First-principles data

* tetragonal PbSn2O3 (P4/nmm, tetragonal): rev-vdW-DF2 unit-cell edge length a 3.899 angstrom, cell parameter along the c axis 14.89 angstrom
* K2NiF4-type Ba2RuO4, (001) face, t_film = 13.6 Å: DFT-PBE vacuum work function 1.99 eV
* cuprite (copper(I) oxide), neutral F interstitial defect, 24 atoms per supercell: DFT-PBEsol (remark: doubtful: the moment doesn't fit the electron count, so bands are partly filled on this k-mesh) computed widest DOS gap near the Fermi level E_F 0.243 eV, computed ε(lowest unoccupied) − ε(highest occupied) 0.000 eV; vs lab value: undoped Cu2O (Pn-3m): band gap = 2.1 eV (direct)
* Ga3AlAs4 (I-42m), neutral As-on-Al antisite, 40-atom cell: DFT-PBEsol computed widest DOS gap near the Fermi level E_F 0.288 eV, computed ε(lowest unoccupied) − ε(highest occupied) 0.213 eV; vs lab value: Ga0.75Al0.25As (alloy, F-43m): band gap = 1.81 eV (film, 300 K, direct, reflectivity)
* CdHgZnSe3 (P3m1), (11-20) surface, 8.4 Å film: PW91 ionisation energy 5.61 eV
* orthorhombic RbAuO2 (Cmcm, orthorhombic), (100) face, t_film = 7.1 Å: HSE06@PBE ionisation energy 4.90 eV
* rock-salt zinc(II) oxide (Fm-3m, cubic), neutral vacancy on the O sublattice, 32 atoms per supercell: DFT (r2SCAN) mean outward relaxation of the nearest neighbours around the defect -0.067 angstrom, max. displacement of host atoms 0.067 angstrom
* Sb4Se3Te3 (Pm): DFT (LDA) (remark: doubtful: the k-points may have missed a band edge, or a crossing of bands) computed energy gap 0.42 eV; vs lab value: Sb2Se1.5Te1.5 (alloy): optical gap = 0.09 eV (optical properties)
* Ta2NbC3 (P-3m1), neutral C vacancy (next to 6 Ta), 24-atom cell, from the pure elements: DFT-PBEsol E_f 0.69 eV
* L10 PdPt (P4/mmm): AM05 (remark: doubtful: it includes the strain energy of another functional's geometry) alloy formation energy referenced to the Fm-3m phases of palladium and platinum -30.61 meV atom⁻¹
* ZrTiSi4 (C2/m): DFT-PBEsol average DOS within approximately ±0.4 eV of the Fermi level 0.290 states/eV per atom
* orthorhombic InGaSe2 (Pmn21, orthorhombic), isolated sheet, 1 ML: HSE06@PBE ionisation energy 6.39 eV
* orthorhombic Pt2GeSi (Pmn21, orthorhombic), (100) face, t_film = 9.1 Å: PET-OMat-S (machine-learned potential) specific surface energy 1.18 J m⁻²
* orthorhombic CoNiGe2 (Pmn21, orthorhombic): DFT-PBEsol average DOS within approximately ±0.4 eV of the Fermi level 0.458 states/eV per atom
* β-silicon nitride, (0001) face, t_film = 4.4 Å: HSE06@PBE computed energy gap 2.61 eV; vs lab value: bulk Si3N4 (amorphous): band gap = 5.0 eV (stoichiometric)
* monoclinic Ta2NbTe6 (C2/m, monoclinic), (010) face, t_film = 3.6 Å: DFT (r2SCAN) computed energy gap 0.00 eV
* Nb (niobium metal), (110) face, t_film = 9.3 Å: DFT-PBEsol vacuum work function 4.59 eV; vs lab value: work function = 4.63 eV ((110) face)
* hexagonal Ta2NbN3 (P-62c, hexagonal): PET-OMat-S (machine-learned potential) VRH shear modulus G 175.1 GPa, E_VRH 440.3 GPa, elastic stiffness constant C11 507.1 GPa, elastic stiffness constant C12 217.1 GPa, elastic stiffness constant C13 163.9 GPa, elastic stiffness constant C33 623.0 GPa
* orthorhombic Lu2TaNbO8 (Immm, orthorhombic): DFT (r2SCAN) (remark: doubtful: the cell and its end members may not have kept one structure) mixing energy relative to LuTaO4 and LuNbO4 in the Cmmm structure -0.078 meV atom⁻¹
* monoclinic ZrTiO4 (zirconium titanate) (Cm, monoclinic), vanadium on the Ti site (4-fold site), 25% V-doped: DFT (r2SCAN) net spin magnetisation per cell 1 μB, maximum local spin moment 0.982 μB
* half-Heusler TiPtGe: DFT-PBEsol computed minimum vertical band gap 1.804 eV
* TiNbO4 (Cmmm), (100) surface, 13.2 Å film: DFT-PBE vacuum work function 4.92 eV
* trigonal PdAuSn2 (P-3m1, trigonal), (10-10) face, t_film = 14.6 Å: DFT (r2SCAN) computed energy gap 0.00 eV
* rhombohedral Hf3Zr2C5 (R-3m, rhombohedral): DFT-PBE average DOS within approximately ±0.4 eV of the Fermi level 0.154 states/eV per atom
* orthorhombic In2AlBAs4 (Pmm2, orthorhombic): DFT-PBEsol (remark: doubtful: the gap is so narrow that the bands may be crossed or inverted) computed energy gap 0.10 eV
* monoclinic copper germanium sulfide, (010) face, t_film = 5.6 Å: HSEsol computed minimum vertical band gap 1.354 eV; vs lab value: bulk Cu2GeS3 (Cc): band gap = 1.59 eV (exciton photoluminescence)
* Ta3NbS8 (Cm): PBE+D3(BJ) (remark: doubtful) average DOS within approximately ±0.4 eV of the Fermi level 0.626 states/eV per atom
* orthorhombic Pb2SeTe (Pmc21, orthorhombic), (010) face, t_film = 15.0 Å: DFT-PBEsol specific surface energy 0.25 J m⁻²
* orthorhombic MnCoSi (Pnma, orthorhombic): PET-OMat-S (machine-learned potential) cell volume per atom 11.9 Å3/atom; vs lab value: volume = 12.34 Å³/atom (diffraction)
* rhombohedral HfZrN2 (R-3m, rhombohedral), (10-10) face, t_film = 5.5 Å: DFT-PBE (remark: doubtful: it includes the strain energy of another functional's geometry) specific surface energy 2.67 J m⁻²
* TaNb (P21/m), (100) surface, 8.4 Å film: DFT-PBEsol specific surface energy 2.77 J m⁻²
* α-aluminum oxide, (0001) face, t_film = 8.7 Å: DFT-PBE ionisation energy 6.64 eV